Computed values

[PBEsol] CaAu2AgZn2 (P-3m1), -3% biaxial strain in the (0001) plane: calculated energy gap = 0.0 eV
[PET-MAD-S 1.6 (machine-learned potential)] Nb6MoSn (Pm-3) (remark: without LO-TO splitting): top zone-centre optical mode = 243 1/cm
[SevenNet-0 (machine-learned potential)] Ruddlesden-Popper Rb3Cd2Cl7: arithmetic mean of the Voigt and Reuss shear moduli = 7.21 GPa, VRH-averaged elastic modulus E = 19.49 GPa, single-crystal elastic constant C11 = 38.45 GPa, single-crystal elastic constant C12 = 12.97 GPa, single-crystal elastic constant C13 = 14.84 GPa, single-crystal elastic constant C33 = 35.25 GPa
[PBEsol] YAg2Al3 (P6/mmm): lowest optical phonon frequency at Γ (imaginary shown as negative) = 85.53 1/cm
[rev-vdW-DF2] ZnAl2SnO6 (P-3m1): arithmetic mean of the Voigt and Reuss shear moduli = 54.94 GPa, VRH-averaged elastic modulus E = 136.9 GPa, single-crystal elastic constant C11 = 283.6 GPa, single-crystal elastic constant C12 = 109.2 GPa, single-crystal elastic constant C13 = 52.30 GPa, single-crystal elastic constant C33 = 63.07 GPa
[HSE06] Ag4TeSe (P4mm): calculated energy gap = 1.7 eV
[HSE06] Nb4InC2Te (P-6m2): average DOS within approximately ±0.2 eV of the Fermi level = 0.419 states/eV per atom
[PBEsol] calcium titanate (CaTiO3) (R-3): V/N = 12 Å³ per atom [measured: CaTiO3 (Pnma): volume 11.18 Å³/atom (298 K, diffraction)]
[r²SCAN+D4+SOC] InSb3SeTe5 (Pm): V/N = 32 Å³ per atom
[MACE-MPA-0 (machine-learned potential)] Hf3Ni6Zn2Ga (Immm): lowest optical phonon frequency at Γ (imaginary shown as negative) = 35.36 1/cm
[PBEsol] MoRu3 (P6_3/mmc): V/N = 14 Å³ per atom
[PBEsol] IrAgCu2 (P4/mmm), at 10 GPa: V/N = 13 Å³ per atom
[HSE06+D3] PCl3 (P63), at 1 GPa: a-axis lattice constant = 6.355 Å, lattice parameter c = 6.456 Å, D_calc = 2.020 g/cm^3, mean nearest-neighbour distance = 2.040 Å, minimum distance from Cl to its nearest neighbors = 2.040 Å, longest Cl bond length in the first coordination shell = 2.040 Å
[r²SCANh] CsMg4P2As (P4/mmm): V/N = 26 Å³ per atom
[PBEsol] La2TiNbGe2 (P-4m2), +2% biaxial strain in the (001) plane, other dimensions held: lowest optical phonon frequency at Γ (imaginary shown as negative) = 74.73 1/cm
[r2SCAN] NbRu2 (Fd-3m): average DOS within approximately ±0.2 eV of the Fermi level = 1.177 states/eV per atom
[PBEsol] RbScO2 (P6_3/mmc), -1% uniaxial strain along [1-100]: lowest optical phonon frequency at Γ (imaginary shown as negative) = 70.06 1/cm, relative permittivity εr (electronic contribution, averaged over directions) = 4.126, polarization-averaged long-wavelength refractive index = 2.031
[r²SCAN+SOC] Sc2HfLi (P4/mmm): average DOS within approximately ±0.2 eV of the Fermi level = 1.106 states/eV per atom
[r2SCAN] Hf2Nb2Ga (I4/mmm): D_calc = 10.79 g/cm^3, mean nearest-neighbour distance = 2.867 Å, a-axis lattice constant = 3.394 Å, lattice parameter c = 16.37 Å, ⟨d⟩ from the Ga site to its 8 NNs = 2.893 Å
[r²SCAN+rVV10] ordered Zn0.5Cd0.5AlAsO (P2_1): average electron effective mass = 0.16 m_0
[r²SCAN+SOC] InSnF5 (Immm): formation energy per atom = -2.4 eV per atom
[SevenNet-l3i5+D3(BJ) (machine-learned potential)] Sr2Mg3O5 (Immm): V/N = 13 Å³ per atom
[GW (G0W0@HSE06)] chalcopyrite zinc germanium arsenide (I-42d): calculated smallest direct gap = 1.351 eV [measured: band gap 1.15 eV]
[r²SCAN+rVV10] SnZn4Se5 (I-4m2): calculated smallest direct gap = 1.372 eV
[PBEsol] W2Ru3Ag3 (Amm2): electron-phonon resistivity at 300 K = 51 micro-ohm cm
[PET-OMAD-S (machine-learned potential)] Zr2Pt2GaSb (I-42d), +1.6% uniaxial strain along [110]: ΔE vs. the undeformed cell = 2.838 meV/atom, σ_uniaxial (tensile > 0) = 2.787 GPa
[DD-RSH-CAM] ordered Mg0.5Cd0.5S0.5Se0.5 (Pmm2): calculated smallest direct gap = 3.123 eV
[r²SCAN+SOC] BaMgAg2Al2 (P-3m1): V/N = 24 Å³ per atom
[PBEsol] InGaAlP3 (Cm) (remark: without LO-TO splitting): top zone-centre optical mode = 424 1/cm
[r2SCAN] Ba2CdSbO6 (Fm-3m): formation energy per atom = -2.1 eV per atom
[r²SCAN+D3(BJ)] ordered Cs0.5KRb0.5AuP (Pm), +1% biaxial strain in the (001) plane: V/N = 30 Å³ per atom
[rev-vdW-DF2] infinite-layer CaCuO2, +2% uniaxial strain along [100] (remark: without LO-TO splitting): top zone-centre optical mode = 618 1/cm [measured: CaCuO2 (infinite-layer, P4/mmm): highest zone-centre phonon 573 cm⁻¹ (film, 300 K, infrared reflectivity)]